Calculated properties

HfTiCr$_{4}$ (Pmma) | r2SCAN+rVV10 | V/N 13.8 Å³/atom
Ag$_{8}$Ga (I4/mmm) | GGA-PBEsol | V/N 16.5 Å³/atom
CuAl$_{2}$O$_{4}$ spinel, +1% strain applied along the [111] axis | MACE-MPA-0 (machine-learned potential) | V/N 9.8 Å³/atom; vs measured: unstrained CuAl2O4 (Fd-3m): volume 9.40 Å³/atom (diffraction)
B2 CoGa (Pm-3m), at 5 GPa | HSE06 | V/N 11.2 Å³/atom; vs measured: CoGa (Pm-3m) at ambient pressure: volume 11.92 Å³/atom (diffraction)
Ba$_{4}$CuAuSb$_{2}$ (P4/mmm) | BEEF-vdW | V/N 36.1 Å³/atom
TiAl$_{7}$ (Fm-3m), under biaxial strain of +1% in the (001) plane | EAM (force field) | V/N 16.7 Å³/atom
CrV$_{2}$MoN$_{4}$ (P-3m1), under biaxial strain of +1% in the (0001) plane | r²SCAN | V/N 8.9 Å³/atom
Ge$_{2}$N$_{2}$O (Cmc2$_{1}$) | HSE06 | V/N 13.9 Å³/atom; vs measured: volume 13.68 Å³/atom (diffraction)
Sr$_{2}$HfPtO$_{6}$ (C2/m), 20 GPa | HSE06 | V/N 11.8 Å³/atom
SiO$_{2}$ (I4/m) | GGA-PBEsol | V/N 9.5 Å³/atom; vs measured: SiO2 (P3221): volume 12.55 Å³/atom (diffraction)
N (R-3c) | PET-MAD-S 1.6+D3(BJ) (machine-learned potential) | V/N 21.2 Å³/atom
Zr$_{2}$Si (P4/nmm) | PET-MAD-S 1.6 (machine-learned potential) | V/N 19.8 Å³/atom; vs measured: Zr2Si (I4/mcm): volume 19.29 Å³/atom (diffraction)